Computed values

Calculations on Bi2FeTiO6 in P1 with r2SCAN+U yield a computed smallest valence-to-conduction band separation at the same k-point of 1.95 eV and a computed band gap including spin-orbit coupling of 1.44 eV.
With r2SCAN+rVV10, we obtain for TlYTe2 in R-3m a computed smallest valence-to-conduction band separation at the same k-point of 1.55 eV and a computed band gap including spin-orbit coupling of 0.66 eV.
Calculations on Ca4CoO6 in R-3c with r2SCAN+U yield a computed smallest valence-to-conduction band separation at the same k-point of 1.82 eV.
Calculations on BaTbAgS3 in C2/m with r2SCAN+rVV10 (remark: 4f levels left out) yield a computed smallest valence-to-conduction band separation at the same k-point of 1.22 eV.
With r2SCAN+rVV10, we obtain for neptunium trichloride (NpCl3) in P63/m a computed smallest valence-to-conduction band separation at the same k-point of 1.96 eV and a computed band gap including spin-orbit coupling of 1.72 eV.
Calculations on Mn2VF6 in P42/mnm with r2SCAN+U yield a computed smallest valence-to-conduction band separation at the same k-point of 2.01 eV.
Calculations on MgIn2GeN4 in I-42m with DFT-r2SCAN yield a computed smallest valence-to-conduction band separation at the same k-point of 1.24 eV.
With r2SCAN+U, we obtain for AgMo3O6(PO4)2 in P21/m a computed smallest valence-to-conduction band separation at the same k-point of 1.92 eV.
With r2SCAN+rVV10, we obtain for defect chalcopyrite cadmium gallium telluride a computed smallest valence-to-conduction band separation at the same k-point of 1.65 eV and a computed band gap including spin-orbit coupling of 1.33 eV.
With DFT-r2SCAN, we obtain for SrZrGeO5 in C2/c a computed smallest valence-to-conduction band separation at the same k-point of 4.35 eV.
Calculations on NiCoF4 in Cmmm with r2SCAN+U yield a computed smallest valence-to-conduction band separation at the same k-point of 3.86 eV.
With r2SCAN+U, we obtain for La2ZnMnO6 in C2/m a computed smallest valence-to-conduction band separation at the same k-point of 2.48 eV.
Calculations on Na2HgO2 in I4/mmm with DFT-r2SCAN yield a computed smallest valence-to-conduction band separation at the same k-point of 2.17 eV and a computed band gap including spin-orbit coupling of 2.00 eV.
Calculations on K4Zr5O12 in P-3m1 with DFT-r2SCAN yield a computed smallest valence-to-conduction band separation at the same k-point of 3.69 eV.
Calculations on Sr3GeO5 in P4/ncc with DFT-r2SCAN yield a computed smallest valence-to-conduction band separation at the same k-point of 3.67 eV.
Experimentally, Ag3AuSe2 (I4132) has a band gap of 0.9 eV (powder, diffuse reflectance). Calculations on fischesserite Ag3AuSe2 with DFT-r2SCAN yield a computed smallest valence-to-conduction band separation at the same k-point of 0.43 eV and a computed band gap including spin-orbit coupling of 0.45 eV.